First-principles data

[HSE06] monoclinic Zn4SeTe2S (space group Cm): cell parameter a = 15.35 Å, b-axis length = 4.142 Å, cell parameter along the c axis = 7.145 Å, crystal density = 5.188 g/cm³, mean NN distance = 2.471 Å, interaxial angle β in the conventional cell = 117.8 degrees
[HSE06+D3] tetragonal CS2 (space group P4_2/mnm), at 2 GPa: cell parameter a = 4.947 Å, cell parameter along the c axis = 5.740 Å, crystal density = 1.800 g/cm³, mean NN distance = 1.538 Å, mean first-shell distance at the S site = 1.538 Å; vs observed: CS2 (Cmce) at ambient pressure: density 1.554 g/cm³
[r2SCAN+D3(BJ)] monoclinic C4H3BrN2 (space group P2_1/c), at 1 GPa: cell parameter a = 6.020 Å, b-axis length = 12.28 Å, cell parameter along the c axis = 6.814 Å, crystal density = 2.330 g/cm³, mean NN distance = 1.244 Å, shortest H–neighbor distance in the first coordination shell = 1.084 Å; vs observed: C4H3BrN2 (P21/c): a = 6.137 Å (single crystal, 193 K, single-crystal X-ray diffraction, on the paper's own axes)
[PBE+U] orthorhombic LiNiNO4 (space group Pnma): cell parameter a = 9.292 Å, b-axis length = 3.703 Å, cell parameter along the c axis = 9.625 Å
[r²SCAN] trigonal TaNbW2Co8 (space group P3m1): cell parameter a = 4.673 Å, cell parameter along the c axis = 7.633 Å, crystal density = 12.80 g/cm³, mean NN distance = 2.455 Å
[HSE06+D3] monoclinic C2N2O6S2 (space group C2/c): cell parameter a = 6.768 Å, b-axis length = 7.959 Å, cell parameter along the c axis = 11.85 Å, crystal density = 2.219 g/cm³, mean NN distance = 1.341 Å, interaxial angle β in the conventional cell = 95.66 degrees
[PBEsol] monoclinic Fe2Pd2Ni3 (space group C2/m): cell parameter a = 8.195 Å, b-axis length = 3.597 Å, cell parameter along the c axis = 5.754 Å, crystal density = 9.902 g/cm³, mean NN distance = 2.512 Å, interaxial angle β in the conventional cell = 98.10 degrees
[r2SCAN+D3(BJ)] SnV2S5Te (space group P3m1), +0.5% biaxial strain in the (0001) plane: cell parameter a = 3.421 Å, cell parameter along the c axis = 18.14 Å, crystal density = 4.593 g/cm³, mean NN distance = 2.487 Å, shortest V–neighbor distance in the first coordination shell = 2.354 Å, first-shell V bond distance (max.) = 2.434 Å
[PBEsol] Ge5SnS5Se (space group P3m1), at 1.5 GPa: cell parameter a = 3.799 Å, cell parameter along the c axis = 18.95 Å, crystal density = 5.055 g/cm³, mean NN distance = 2.625 Å, shortest S–neighbor distance in the first coordination shell = 2.583 Å, first-shell S bond distance (max.) = 2.750 Å
[PBEsol] rhombohedral LaYScAlO6 (space group R3), +1.6% biaxial strain in the (0001) plane: cell parameter a = 5.597 Å, cell parameter along the c axis = 13.14 Å, crystal density = 5.529 g/cm³, mean NN distance = 2.024 Å, shortest Al–neighbor distance in the first coordination shell = 1.924 Å, first-shell Al bond distance (max.) = 1.939 Å
[r²SCAN] tetragonal Mo8Cr (space group I4/mmm), +2% biaxial strain in the (001) plane: cell parameter a = 9.543 Å, cell parameter along the c axis = 3.087 Å, crystal density = 9.681 g/cm³, mean NN distance = 2.703 Å, shortest Mo–neighbor distance in the first coordination shell = 2.693 Å, first-shell Mo bond distance (max.) = 3.212 Å
[r²SCAN] trigonal VSiC2 (space group P3m1), +0.5% uniaxial strain along [11-20]: cell parameter a = 3.113 Å, cell parameter along the c axis = 15.57 Å, crystal density = 3.914 g/cm³, mean NN distance = 1.901 Å, shortest V–neighbor distance in the first coordination shell = 1.906 Å, first-shell V bond distance (max.) = 2.037 Å
[r2SCAN+rVV10] ZrTiNi4Te6 (space group Pm): cell parameter a = 7.377 Å, b-axis length = 3.852 Å, cell parameter along the c axis = 10.23 Å, crystal density = 6.772 g/cm³, mean NN distance = 2.547 Å, interaxial angle β in the conventional cell = 106.0 degrees
[HSE06] orthorhombic Na2CdBr4 (space group Cmmm), -1.5% uniaxial strain along [001]: cell parameter a = 8.594 Å, b-axis length = 11.99 Å, cell parameter along the c axis = 4.066 Å, crystal density = 3.791 g/cm³, mean NN distance = 2.849 Å, shortest Cd–neighbor distance in the first coordination shell = 2.801 Å
[r²SCAN] cubic Cs2RbIrO6 (space group Fm-3m): cell parameter a = 9.190 Å, crystal density = 5.473 g/cm³, mean NN distance = 2.226 Å
[HSE06] monoclinic BaSn2O3 (space group C2/c), at 1 GPa: cell parameter a = 5.663 Å, b-axis length = 10.78 Å, cell parameter along the c axis = 8.072 Å, crystal density = 5.702 g/cm³, mean NN distance = 2.154 Å, shortest Sn–neighbor distance in the first coordination shell = 2.045 Å